First-principles data

| Compound | Space group | Method | V/N [A^3/atom] | observed |
|---|---|---|---|---|
| Ni | Fm-3m | CHGNet 0.3.0 (machine-learned potential) | 10.8 | volume = 10.94 Å³/atom (293 K, diffraction) |
| Ga3Al2InN6 | P31m | WC | 11.8 | - |
| TaNbMo2O8 | P-1 | DFT-PBE | 10.9 | - |
| GaAlO3 | R32 | DFT-PBEsol | 9.1 | - |
| AgAuCd2Sb2 | R3m | MACE-MPA-0 (machine-learned potential) | 24.7 | - |
| InSc2N3 | Immm | PET-MAD-S 1.6+D3(BJ) (machine-learned potential) | 11.6 | - |
| NaInTe2 | I4/mcm | DFT-PBEsol | 30.1 | volume = 31.53 Å³/atom (diffraction) |
| alpha-AlAsO4 | - | DFT-PBEsol | 13.9 | volume = 13.68 Å³/atom (diffraction) |